First-principles data

formula  symmetry  case  measured  theory  remark  result
Sn (elemental tin)  Fd-3m  pressure: 8 GPa  Sn (Fd-3m) at ambient pressure: volume 34.19 Å³/atom (diffraction)  DFT (PBEsol)  -  volume 30.3 Å³/atom
TiMoS3Se  P3m1  -  -  DFT-LDA  -  volume 17.8 Å³/atom
ordered Hf0.25Ti0.75N  Cmmm  +2% (001) biaxial strain  -  PET-OMAD-S (machine-learned potential)  -  energy relative to the unstrained cell 11.85 meV/atom; mean in-plane stress, positive in tension 9.531 GPa
B3GaN3P  P3m1  -  -  HSE06@PBE  -  calculated smallest direct gap 1.812 eV
O6V3Y  R3  -  -  DFT (PBE)  -  magnetic moment 0.60 μB/atom
Al3AsPSb  P3m1  -4.5% (0001) biaxial strain  -  r2SCAN meta-GGA  -  strain normal to the (0001) plane 2.410 %
trigonal tellurium  P3121  -1.5% (10-10) biaxial strain  -  DFT (PBEsol)  -  lowest optical phonon at the zone centre (negative if imaginary) 77.34 cm⁻¹
ordered HfS0.5Se1.5  P3m1  uniaxially strained by +2.4% along [11-20]  unstrained HfS0.5Se1.5 (alloy, P-3m1): band gap 1.35 eV (300 K, optical absorption edge)  GW (G₀W₀@LDA)  -  calculated band gap 0.76 eV
CaO3Zn2  C2  -  -  SevenNet-l3i5 (machine-learned potential)  -  bulk modulus 102 GPa
InGaScSb3  I4mm  -  -  DFT (PBE)  -  density of states within about 0.2 eV of the Fermi level 0.475 states/eV per atom
Pb2HfSnO6  P4/mmm  at 10 GPa  -  DFT-LDA  -  volume 12.8 Å³/atom
NaCl-type stannous selenide  -  -  a = 6.02 Å (halite, 298 K); SnSe (Pnma): density 6.17 g/cm³ (273 K)  DFT (PBEsol)  -  density 6.248 g/cm³; mean distance to the nearest neighbour 2.973 Å; lattice constant a 5.945 Å; mean distance from the Se site to its 6 nearest neighbours 2.973 Å
IrLiZn2  Fm-3m  -  -  r2SCAN meta-GGA  -  lowest optical phonon at the zone centre (negative if imaginary) 160.9 cm⁻¹
O6Pb2ScTa  Amm2  uniaxially strained by +1% along [001]  -  DFT (PBEsol)  -  longest distance from Ta to its first shell of neighbours 1.957 Å; mean transverse strain -0.204 %
Al2O8SnW  Cm  [100]–[010] shear strain: +2.25%  -  HSE06@PBE  -  calculated smallest direct gap 3.947 eV
Gd2O2Se  P-3m1  -  volume 17.81 Å³/atom (diffraction)  SevenNet-l3i5+D3(BJ) (machine-learned potential)  -  volume 17.8 Å³/atom
Ba2H3NO6  P-62m  -  -  DFT (PBEsol)  without LO-TO splitting  highest zone-center phonon 3667 cm-1
Br10ClIRb12  C2/m  -  -  CHGNet 0.3.0+D3(BJ) (machine-learned potential)  -  volume 35.6 Å³/atom
CuAl2-type NiZr2  -  -1.6% (001) biaxial strain  -  TPSS  -  density of states within about 0.2 eV of the Fermi level 1.026 states/eV per atom
fluorite-type SnO2  Fm-3m  -  SnO2 (P42/mnm): volume 11.92 Å³/atom (diffraction)  WC  -  volume 11.3 Å³/atom
A15 trivanadium silicide  -  pressure: 12 GPa  -  PET-OMat-S (machine-learned potential)  -  lowest optical phonon at the zone centre (negative if imaginary) 187.2 cm⁻¹
ordered Sn0.375Ge0.625  Pm  (001) plane strained biaxially by +1%, remaining dimensions unchanged  -  DFT (PBEsol)  -  density of states within about 0.2 eV of the Fermi level 0.125 states/eV per atom; energy relative to the unstrained cell 1.870 meV/atom; mean in-plane stress, positive in tension 1.219 GPa
Ge2N3Na  Cmc21  -2.25% strain along the [010] axis, no transverse cell relaxation  -  DFT (PBE)  -  energy relative to the unstrained cell 4.801 meV/atom; uniaxial stress, positive in tension -5.505 GPa
Ir2MgO4  Fd-3m  -  -  DFT (PBE)  -  lowest optical phonon at the zone centre (negative if imaginary) 127.5 cm⁻¹